## Na₃BiO₄ (Cmmm), (001)-plane biaxial strain: -0.8%
PBEsol results
computed direct gap Eg,dir: 0.928 eV
experiment: unstrained Na3BiO4 (monoclinic, P2/c): band gap = 2.61 eV (powder)

## Ni₃Zn₃Ge₂ (Pm), (001)-plane biaxial strain: +1.5%
r2SCAN results
average DOS within approximately ±0.2 eV of the Fermi level: 0.375 states/eV per atom

## vacancy-ordered double perovskite Cs₂SnCl₆
HSE03 results
computed VBM–CBM gap: 3.71 eV
experiment: band gap = 3.9 eV (vacancy-ordered double perovskite)

## MgZnGe₂O₆ (R3), (0001)-plane biaxial strain: +3%
SevenNet-0 (machine-learned potential) results
mean atomic volume: 10.6 Å3/atom

## WC-type WN
PW91 results
mean atomic volume: 10.3 Å3/atom
experiment: volume = 10.23 Å³/atom (diffraction)

## Mo₃Ru₃P₂ (Pm)
LDA results
mean atomic volume: 13.8 Å3/atom

## WMo (P2₁/m)
MS2 results
average DOS within approximately ±0.2 eV of the Fermi level: 0.508 states/eV per atom
mean magnitude of the group velocity on the Fermi surface: 7.460 10⁵ m/s

## Hf₂ZrSiSe₈ (Amm2), under 1 GPa
PET-MAD-S 1.6+D3(BJ) (machine-learned potential) results
mean atomic volume: 24.5 Å3/atom

## LiTiV₂O₆ (Cm)
PBE+U results
net magnetic moment μ: 0.30 Bohr magnetons per atom

## Ge2C (P3m1), at 4 GPa
SCAN results
average DOS within approximately ±0.4 eV of the Fermi level: 0.140 states/eV per atom

## IrHf2TaO8 (Cmm2)
TPSS results
remark: doubtful
conduction-band effective mass: 0.63 m_e

## chalcopyrite AgGaS₂ (I-42d), +3% (001) biaxial strain, out-of-plane dimension fixed
PBE results
remark: without LO-TO splitting
highest-frequency Γ mode without LO–TO splitting: 316 1/cm
experiment: unstrained AgGaS2 (I-42d): highest zone-centre phonon = 368.3 cm⁻¹ (E(TO) mode)